How well do first-principles methods describe NaTaN2 (R-3m)?

Lattice constant a
- calculated, PBEsol: 3.111 Å
- calculated, r2SCAN: 3.124 Å
- lab: 3.13 Å (293 K, powder X-ray diffraction)
- lab: 3.139 Å

Lattice constant c
- calculated, r2SCAN: 16.88 Å
- calculated, PBEsol: 16.92 Å
- lab: 16.925 Å
- lab: 17.013 Å (293 K, powder X-ray diffraction)